Calculated properties

crystal & symmetry & case & theory & remark & result & experiment \\
\hline
Sn2GeSiO8 & P2/m & -2% biaxial strain in the (001) plane & MACE-MPA-0 (machine-learned potential) & - & volume 10.5 Å³ per atom & - \\
3R-MoS2 & R3m, rhombohedral & - & GFN1-xTB (tight binding) & doubtful: it relaxed to a cell whose proportions differ from the given one's by over 8% & bulk modulus 53 GPa & bulk modulus 49 GPa (3-layer polytype, powder, 300 K, synchrotron X-ray diffraction) \\
thortveitite-type O7P2Zn2 & - & - & HSE03 & - & theoretical smallest direct gap 5.842 eV & - \\
HITi & P63/mmc, hexagonal & - & r2SCAN meta-GGA & - & density of states within about 0.2 eV of the Fermi level 0.934 states/eV per atom; spin polarisation near the Fermi level 100 %; largest spin moment on one atom 1.598 μB & - \\